Eu3Pt4In4 in I-43m
functional: PBEsol
density of states within about 0.4 eV of the Fermi level: 1.273 states/eV per atom
spin polarisation near the Fermi level: 68.76 %
largest spin moment on one atom: 6.589 μB

SnGeSi5C5 in Cm, ε_biax = +2% in the (001) plane, all other strains zero
functional: vdW-DF-cx
density of states within about 0.4 eV of the Fermi level: 0.157 states/eV per atom

schreibersite (Fe3P), [001] axis strained uniaxially by -0.5%
functional: PBEsol
density of states within about 0.4 eV of the Fermi level: 0.959 states/eV per atom
spin polarisation near the Fermi level: -20.43 %
largest spin moment on one atom: 2.046 μB
energy relative to the unstrained cell: 0.179 meV/atom
uniaxial stress, positive in tension: -1.309 GPa
experiment: unstrained Fe3P (I-4): ordered moment = 2.12 μB (for Fe, neutron diffraction)

ordered Zr0.125Ti0.875Si in Pmmm, [100] axis strained uniaxially by +1%
functional: PBE
density of states within about 0.4 eV of the Fermi level: 0.575 states/eV per atom

Ti2NbN3 in C2/m, +3.6% [010]/[100] shear strain
functional: r2SCAN
density of states within about 0.4 eV of the Fermi level: 0.408 states/eV per atom

ordered Hf0.25Ti0.75Si in P2_1/m, under uniaxial strain of -2.25% in the [100] direction, other dimensions fixed
functional: r2SCAN
density of states within about 0.4 eV of the Fermi level: 0.341 states/eV per atom
energy relative to the unstrained cell: 8.468 meV/atom
uniaxial stress, positive in tension: -7.805 GPa

CrN in I4/mmm, +0.75% [110]/[001] shear strain
functional: r2SCAN
remark: doubtful
density of states within about 0.4 eV of the Fermi level: 0.102 states/eV per atom

Ti3MoS7Se in P3m1, +3.6% uniaxial strain along [11-20], other dimensions held
functional: PBE+D3(BJ)
remark: doubtful
density of states within about 0.4 eV of the Fermi level: 0.333 states/eV per atom

Pt4Ni4Ge3V5 in Pm
functional: PBEsol
density of states within about 0.4 eV of the Fermi level: 0.941 states/eV per atom
spin polarisation near the Fermi level: 2.84 %
largest spin moment on one atom: 0.337 μB

W3Mo5N8 in P3m1, +2.4% uniaxial strain along [0001]
functional: PBE
density of states within about 0.4 eV of the Fermi level: 0.400 states/eV per atom

Ti3C2Si in P63/mmc, -0.5% uniaxial strain along [1-100]
functional: r2SCAN
density of states within about 0.4 eV of the Fermi level: 0.302 states/eV per atom
energy relative to the unstrained cell: 0.352 meV/atom
uniaxial stress, positive in tension: -1.738 GPa

WAl5 in P6_322, [0001] axis strained uniaxially by +1.6%
functional: LAK
density of states within about 0.4 eV of the Fermi level: 0.171 states/eV per atom
energy relative to the unstrained cell: 3.400 meV/atom
uniaxial stress, positive in tension: 4.421 GPa

Be4HfTi3Si4 in P2/m
functional: PBEsol
density of states within about 0.4 eV of the Fermi level: 0.275 states/eV per atom

Fe3Mn6GeSi2 in P-3m1, -1.5% equibiaxial strain in (0001)
functional: LAK
density of states within about 0.4 eV of the Fermi level: 0.486 states/eV per atom
spin polarisation near the Fermi level: 2.98 %
largest spin moment on one atom: 2.878 μB

Sr3ZrTiRuO9 in P3m1, [0001] axis strained uniaxially by -2.4%
functional: PBEsol
remark: doubtful: the average over energy may be far from the value at the Fermi level itself, and can even change the other way
density of states within about 0.4 eV of the Fermi level: 0.208 states/eV per atom
spin polarisation near the Fermi level: -53.30 %

B2NSb in P3m1
functional: rev-vdW-DF2
density of states within about 0.4 eV of the Fermi level: 0.234 states/eV per atom

NbReS2Te2 in Pmn2_1, -1.2% equibiaxial strain in (001)
functional: r2SCAN+D3(BJ)
density of states within about 0.4 eV of the Fermi level: 0.299 states/eV per atom
energy relative to the unstrained cell: 4.075 meV/atom
mean in-plane stress, positive in tension: -2.439 GPa

HfWO4 in P2_1/c, [010] axis strained uniaxially by -1%
functional: PBE
density of states within about 0.4 eV of the Fermi level: 0.599 states/eV per atom
energy relative to the unstrained cell: 0.437 meV/atom
uniaxial stress, positive in tension: -1.087 GPa

TiNb2N3 in P4/mmm
functional: r2SCAN
density of states within about 0.4 eV of the Fermi level: 0.481 states/eV per atom

Al4HfC4 in P-3m1, fixed Al4TiC4 cell
functional: rev-vdW-DF2
density of states within about 0.4 eV of the Fermi level: 0.109 states/eV per atom

Ba2AuGaBr8 in P4mm
functional: PBE+D3(BJ)
remark: doubtful
density of states within about 0.4 eV of the Fermi level: 0.160 states/eV per atom

bcc Sb
functional: r2SCAN+D4
density of states within about 0.4 eV of the Fermi level: 0.586 states/eV per atom
energy relative to the Pm-3m structure: 255.8 meV/atom

TaW3S2Se6 in Pm, [001] axis strained uniaxially by +0.75%
functional: GFN1-xTB (tight binding)
density of states within about 0.4 eV of the Fermi level: 0.275 states/eV per atom
energy relative to the unstrained cell: 0.223 meV/atom
uniaxial stress, positive in tension: 0.512 GPa

HfZr3N4 in C2/m, +1.2% uniaxial strain along [100]
functional: vdW-DF-cx
density of states within about 0.4 eV of the Fermi level: 0.312 states/eV per atom